First-principles data

With LDA, we obtain for trigonal BaB2F8 (P-3m1, #164) a volume of 12 Å³ per atom. When BaB2F8 (C2/m) is measured, the volume is 12.61 Å³/atom (200 K, diffraction).
Calculations on cubic CaH2 (Fm-3m, #225) (-1% biaxial strain parallel to (001)) with LAK yield a volume of 13 Å³ per atom. When unstrained CaH2 (Pnma) is measured, the volume is 12.23 Å³/atom (293 K, diffraction).